Simulation summary

rMGGAC gives Co₂ZnSn (No. 225) (+1.6% biaxial strain parallel to (110)) (remark: doubtful: the run may have ended in a false, metastable or unconverged electronic or spin state) a density of states within about 0.2 eV of the Fermi energy of 0.509 states/eV per atom, a mean Fermi velocity ⟨v_F⟩ of 5.685 10⁵ m/s, a spin polarization near the Fermi level of -7.00 % and a maximum spin magnetic moment on a single atom of 0.758 μB. DD-RSH-CAM predicts that CdSe (No. 160) has a calculated energy gap of 1.94 eV. Measurements on CdSe (phase not stated) find a band gap of 1.8 eV (bulk value). PET-OMAD-S (machine-learned potential) predicts that Cd₂Si (No. 225) (remark: without LO-TO splitting) has a highest-frequency Γ mode without LO–TO splitting of 180 cm⁻¹. DFT (LDA) predicts that CuAl (Pmmn) has a volume of 12.8 Å^3/atom. Experimentally, CuAl (C2/m) has a volume of 14.03 Å³/atom (diffraction). DFT-HSE06 predicts that HfPtZn₂ (No. 225) has a calculated energy gap of 0.00 eV. r²SCAN+D3(BJ)-ATM predicts that Nb₇MoC₄ (No. 156) has a density of states within about 0.4 eV of the Fermi energy of 0.418 states/eV per atom and an enthalpy of mixing ΔH_mix from the P3̄m1 end members Mo₂C and Nb₂C of -6.675 meV atom⁻¹. DFT-PBEsol gives CsRb₂AuF₄ (No. 44) (remark: without LO-TO splitting) a highest-frequency Γ mode without LO–TO splitting of 325 cm⁻¹. DFT-HSE06 predicts that 2H-MoTe₂ (No. 194) (uniaxial [0001] strain of -1%) has a calculated energy gap of 1.14 eV. Measurements on unstrained MoTe2 (2H, P63/mmc) find a band gap of 1.0 eV (bulk, indirect). DFT-PBEsol predicts that Zn5S4Te (P3m1) has an elastic stiffness constant C44 of 24.84 GPa, a polycrystalline Poisson's ratio ν (Hill average) of 0.307, a longitudinal wave velocity of the polycrystalline aggregate of 4.892 km s⁻¹, a speed of sound (shear waves, polycrystal) of 2.579 km s⁻¹ and a Debye temperature Θ_D from the average sound velocity of 312.0 K. DFT-PBEsol predicts that KNaBaSn (F-43m) has an E_f of -0.32 eV atom⁻¹. DFT-HSE06 gives theta-MnN (I4/mmm) (+2.4% biaxial strain in the (001) plane) a density of states within about 0.4 eV of the Fermi energy of 0.215 states/eV per atom, a maximum zone-centre phonon frequency ω_max of the modelled cell of 606.7 cm⁻¹, a maximum spin magnetic moment on a single atom of 3.710 μB, a strain energy of 14.56 meV atom⁻¹ and an average in-plane stress (tensile positive) of 6.931 GPa. In experiments on unstrained MnN (θ, tetragonally distorted rocksalt, I4/mmm), the ordered moment is 3.3 μB (for Mn, 298 K, neutron powder diffraction). r²SCAN+rVV10 gives Ti₄FeZn (No. 123) a volume of 14.9 Å^3/atom. optB88-vdW gives TiRu₂IrAl₂ (No. 65) (remark: without LO-TO splitting) a highest-frequency Γ mode without LO–TO splitting of 356 cm⁻¹. DFT-r2SCAN predicts that Rb₂HfCl₂I₄ (No. 12) has an E_f of -1.78 eV atom⁻¹. DFT-PBEsol gives Li₆Br₂ICl₃ (No. 1) a volume of 23.3 Å^3/atom. DFT-r2SCAN gives TaV2MoP4 (Pmm2) a density of states within about 0.2 eV of the Fermi energy of 0.427 states/eV per atom.